NaInSe₂ (P3̄m1) / DFT (r2SCAN) / V/N 24.2 Å3/atom [expt.: NaInSe2 (R-3m): volume = 23.79 Å³/atom (diffraction)]
ZrTiO4 (C2), -1.5% biaxial strain in the (001) plane / MS-PBEl (remark: doubtful) / V/N 13.0 Å3/atom
Mg₂CdZnTe₄ (P4̄m2) / DFT (r2SCAN) / V/N 32.8 Å3/atom
Nb (Fddd), +0.75% biaxial strain in the (010) plane / EAM (force field) / V/N 18.4 Å3/atom [expt.: unstrained Nb (Im-3m): volume = 18.56 Å³/atom (diffraction)]
In₄N₂PAs (I4̄2m) / hybrid DFT (HSE06) / V/N 20.6 Å3/atom
NbNi₃ (Pm3̄n) / hybrid DFT (HSE06) / V/N 12.2 Å3/atom [expt.: NbNi3 (Pmmn): volume = 12.32 Å³/atom (diffraction)]
rutile GeO₂, -2% uniaxial strain parallel to [001] / DFT (r2SCAN) / V/N 9.3 Å3/atom [expt.: unstrained GeO2 (P42/mnm): volume = 9.20 Å³/atom (diffraction)]
AgIn (C2/m) / r2SCAN-L / V/N 21.5 Å3/atom